Simulation summary

r2SCAN+SOC predicts that neutral C in an interstitial position (C<sub>i</sub>) in Ag<sub>2</sub>CuAl in P2/m, No. 10 (32-atom host supercell) has a density of states within about 0.4 eV of the Fermi energy of 0.262 states/eV per atom.
r2SCAN-L predicts that La2Ta4SiGe3C2 in I4mm has a density of states within about 0.4 eV of the Fermi energy of 0.540 states/eV per atom.
r2SCAN+D3(BJ)-ATM predicts that the neutral Ba vacancy (V<sub>Ba</sub>) (site 1 of 3) in Ba<sub>5</sub>LaO<sub>6</sub> in C2/m, No. 12 (36-atom host supercell) has a density of states within about 0.4 eV of the Fermi energy of 0.125 states/eV per atom.
HISS gives the neutral Zr vacancy (V<sub>Zr</sub>) in ZrNiInSe<sub>3</sub> in Cmcm, No. 63 (36-atom host supercell) a density of states within about 0.4 eV of the Fermi energy of 0.367 states/eV per atom.
r²SCAN predicts that a neutral Al-on-Yb antisite in YbGa2Al2 in I4/mmm (25-atom cell) (remark: doubtful) has a density of states within about 0.4 eV of the Fermi energy of 0.987 states/eV per atom.
As measured, SrVO2H (P4/mmm) has an ordered moment of 1.56 μB (for V). r2SCAN-L predicts that SrVO<sub>2</sub>H in P4/mmm, No. 123 has a density of states within about 0.4 eV of the Fermi energy of 0.328 states/eV per atom, a spin polarisation of the electronic states near the Fermi level of 93.80 % and a maximum spin magnetic moment on a single atom of 1.776 Bohr magnetons.
PBEsol gives an Au atom occupying an Ag lattice site (Au<sub>Ag</sub>) in SrAgZn<sub>2</sub>In in C2, No. 5 (substitution level 1/5) a density of states within about 0.4 eV of the Fermi energy of 0.495 states/eV per atom.
HISS predicts that GdRhSi in Pnma, No. 62 has a density of states within about 0.4 eV of the Fermi energy of 0.326 states/eV per atom, a spin polarisation of the electronic states near the Fermi level of 7.87 % and a maximum spin magnetic moment on a single atom of 7.139 Bohr magnetons.